Q: What does DFT (PBE) give for AgAu7 [Fm-3m]?
A: The density is 17.21 g/cm³, the mean distance to the nearest neighbour is 2.938 Å, the lattice constant a is 8.309 Å and the mean distance from the Ag site to its 12 nearest neighbours is 2.938 Å.

Task: estimate the PBE+D3(BJ) result for NbMoSe2Te2 [P3m1].
Answer: density 7.414 g/cm³, mean distance to the nearest neighbour 2.627 Å, lattice constant a 3.456 Å, lattice constant c 13.03 Å and mean distance from the Mo site to its 6 nearest neighbours 2.636 Å

Task: estimate the DFT (PBE) result for Mg4Hf2SnSiN8 [P1].
Answer: density 5.567 g/cm³, mean distance to the nearest neighbour 1.976 Å, lattice constant a 5.269 Å, lattice constant b 5.879 Å, lattice constant c 6.866 Å and mean distance from the Hf site to its 4 nearest neighbours 2.060 Å

Q: What does DFT (PBEsol) give for YGa4N5 [R-3m]?
A: The density is 6.997 g/cm³, the mean distance to the nearest neighbour is 2.164 Å, the lattice constant a is 3.103 Å, the lattice constant c is 37.39 Å and the mean distance from the Ga site to its 6 nearest neighbours is 2.154 Å.

Q: What does DFT (PBEsol) give for cubic barium disilicide?
A: The density is 4.343 g/cm³, the mean distance to the nearest neighbour is 2.734 Å, the lattice constant a is 6.664 Å and the mean distance from the Ba site to its 8 nearest neighbours is 3.359 Å.
Experimentally, it has a = 6.715 Å. Experimentally, BaSi2 (orthorhombic BaSi2 type, Pnma) has a density of 3.68 g/cm³.

Q: What does DFT (PBE) give for MgAu2SiO4 [P-3m1]?
A: The density is 7.671 g/cm³, the mean distance to the nearest neighbour is 1.970 Å, the lattice constant a is 2.865 Å and the mean distance from the Au site to its first shell of neighbours is 2.075 Å.

Q: What does DFT (PBE) give for NiAs-type RhBi [P63/mmc]?
A: The density is 11.98 g/cm³, the mean distance to the nearest neighbour is 2.804 Å, the lattice constant a is 4.177 Å, the lattice constant c is 5.721 Å and the mean distance from the Rh site to its 8 nearest neighbours is 2.818 Å.
Experimentally, RhBi (P63/mmc) has a density of 12.5 g/cm³ (X-ray) and a = 4.089, c = 5.664 Å (NiAs type, 293 K).

Task: estimate the r2SCAN meta-GGA result for TaSi [Fm-3m].
Answer: density 10.25 g/cm³, mean distance to the nearest neighbour 2.568 Å, lattice constant a 5.136 Å and mean distance from the Si site to its 6 nearest neighbours 2.568 Å

Q: What does DFT (PBEsol) give for SiGe [C2/c]?
A: The density is 3.927 g/cm³, the mean distance to the nearest neighbour is 2.376 Å, the lattice constant a is 7.840 Å, the lattice constant b is 7.840 Å, the lattice constant c is 6.786 Å and the β of the conventional cell is 125.2 °.

Q: What does DFT (PBE) give for Ba3PbF8 [Pm-3m]?
A: The density is 5.433 g/cm³, the mean distance to the nearest neighbour is 2.646 Å, the lattice constant a is 6.177 Å and the mean distance from the Ba site to its 8 nearest neighbours is 2.689 Å.

Q: What does DFT (PBEsol) give for MgZnSSe [R3m]?
A: The density is 3.709 g/cm³, the mean distance to the nearest neighbour is 2.406 Å, the lattice constant a is 3.981 Å, the lattice constant c is 78.56 Å and the mean distance from the Mg site to its 4 nearest neighbours is 2.481 Å.

Q: What does DFT (PBE) give for Au3PdSn4 [P2/m]?
A: The density is 10.59 g/cm³, the mean distance to the nearest neighbour is 2.821 Å, the lattice constant a is 5.697 Å, the lattice constant b is 4.317 Å, the lattice constant c is 7.473 Å and the β of the conventional cell is 90.37 °.

Q: What does DFT-LDA give for CaTiO2Se [Pmm2]?
A: The density is 4.341 g/cm³, the mean distance to the nearest neighbour is 2.142 Å, the lattice constant a is 3.827 Å, the lattice constant b is 4.966 Å, the lattice constant c is 4.003 Å and the mean distance from the Ca site to its 2 nearest neighbours is 2.766 Å.

Task: estimate the DFT (PBE) result for cubic double perovskite MgSr2TeO6 [Fm-3m].
Answer: density 5.460 g/cm³, mean distance to the nearest neighbour 2.131 Å, lattice constant a 8.014 Å and mean distance from the Sr site to its 12 nearest neighbours 2.834 Å

Task: estimate the DFT (PBE) result for GaBAs2 [R3m].
Answer: density 5.084 g/cm³, mean distance to the nearest neighbour 2.199 Å, lattice constant a 3.737 Å, lattice constant c 18.66 Å and mean distance from the B site to its 4 nearest neighbours 2.210 Å

Q: What does DFT (PBEsol) give for Ba2ZnWO6 [Fm-3m] (+2.4% uniaxial strain along [110])?
A: The density is 7.699 g/cm³, the mean distance to the nearest neighbour is 2.130 Å, the shortest distance from O to its first shell of neighbours is 1.928 Å, the longest distance from O to its first shell of neighbours is 2.158 Å and the mean transverse strain is -0.669 %.

Q: What does DFT (PBEsol) give for InAl3O6 [C2/m]?
A: The density is 4.503 g/cm³, the mean distance to the nearest neighbour is 1.835 Å, the lattice constant b is 3.187 Å and the mean distance from the Al site to its first shell of neighbours is 1.879 Å.

Q: What does DFT (PBEsol) give for Hg2Nb2O7 pyrochlore (biaxial ε∥ = -0.5%, (001) plane)?
A: The density is 8.172 g/cm³, the mean distance to the nearest neighbour is 2.046 Å, the shortest distance from Nb to its first shell of neighbours is 1.962 Å, the longest distance from Nb to its first shell of neighbours is 1.970 Å and the strain normal to the (001) plane is 0.471 %.

Task: estimate the r2SCAN meta-GGA result for Ba3SnTi2O9 [Cmmm].
Answer: density 6.465 g/cm³, mean distance to the nearest neighbour 2.154 Å, lattice constant a 5.708 Å, lattice constant b 17.12 Å, lattice constant c 4.049 Å and mean distance from the Sn site to its 6 nearest neighbours 2.061 Å

Q: What does rev-vdW-DF2 give for MgSnSe2 [P4mm]?
A: The density is 4.581 g/cm³, the mean distance to the nearest neighbour is 2.686 Å, the lattice constant a is 5.154 Å, the lattice constant c is 4.107 Å and the mean distance from the Se site to its 4 nearest neighbours is 2.770 Å.

Task: estimate the r2SCAN meta-GGA result for Mg2AgGe [F-43m].
Answer: density 5.019 g/cm³, mean distance to the nearest neighbour 2.909 Å, lattice constant a 6.718 Å and mean distance from the Ag site to its 8 nearest neighbours 2.909 Å

Task: estimate the DFT (PBE) result for L12 Pt3In [Pm-3m].
Answer: density 17.52 g/cm³, mean distance to the nearest neighbour 2.863 Å, lattice constant a 4.049 Å and mean distance from the Pt site to its 12 nearest neighbours 2.863 Å
Experiment gives Pt3In (Pm-3m) a density of 18.33 g/cm³ (yixunite, given as specific gravity) and a = 3.99 Å (Cu3Au type).

Task: estimate the PBE+D3(BJ) result for PbSiP2 [R3m].
Answer: density 4.859 g/cm³, mean distance to the nearest neighbour 2.340 Å, lattice constant a 3.731 Å, lattice constant c 25.29 Å and mean distance from the P site to its first shell of neighbours 2.306 Å

Q: What does DFT (PBEsol) give for Cd2AsF [R-3m] (at p = 10 GPa)?
A: The density is 8.457 g/cm³ and the mean distance from the Cd site to its 14 nearest neighbours is 2.913 Å.